Compound & Symmetry & Case & experimental value & Method & Cell volume per atom [Å³/atom] \\
\hline
C15 TaV2 & - & - & volume = 15.29 Å³/atom (diffraction) & DFT-HSE06 & 14.8 \\
TaNbV2Cr2 & Imm2 & 1 + 1 superlattice & - & SevenNet-l3i5 (machine-learned potential) & 14.6 \\
monoclinic Al2Si2SbP & Pm & SL with (m, n) = (1, 1) & - & DFT-HSE06 & 23.1 \\
orthorhombic LiBaCaCuO4 & Pmmm & SL with (m, n) = (1, 1) & - & DFT-r2SCAN & 13.3 \\
monoclinic HgInGaS4 & P2 & SL with (m, n) = (2, 2) & - & PET-OMat-S (machine-learned potential) & 25.4 \\
MgAu2Ga & P63/mmc & - & volume = 17.91 Å³/atom (297 K, diffraction) & DFT-PBEsol & 18.0 \\
orthorhombic AlInB4 & Pmmm & SL with (m, n) = (1, 1) & - & OFR2 & 10.2 \\
monoclinic RuBC & P2_1/m & SL with (m, n) = (2, 2) & - & TM & 8.8 \\
B1 ZnS & - & - & ZnS (P63mc): volume = 19.81 Å³/atom (diffraction) & DFT (LDA) & 15.3 \\
AgHfZrPd & P4mm & - & - & DFT-r2SCAN & 19.0 \\
tetragonal SrLi2O2 & I4_1/amd & - & - & MACE-MPA-0 (machine-learned potential) & 14.1 \\
tetragonal VGe2 & I4/mmm & - & - & r²SCAN+SOC & 14.5 \\
trigonal Hf3Zr3FeSe2 & P31m & SL with (m, n) = (2, 2) & - & DFT-PBEsol & 18.4 \\
Pd2Pb2SeS & P21 & 4 + 4 superlattice & - & DFT-PBEsol & 20.9 \\
tetragonal ZrTiAl6 & P4/nmm & SL with (m, n) = (2, 2) & - & r²SCAN+rVV10 & 16.3 \\
triclinic InHS & P-1 & - & - & rev-vdW-DF2 & 22.8 \\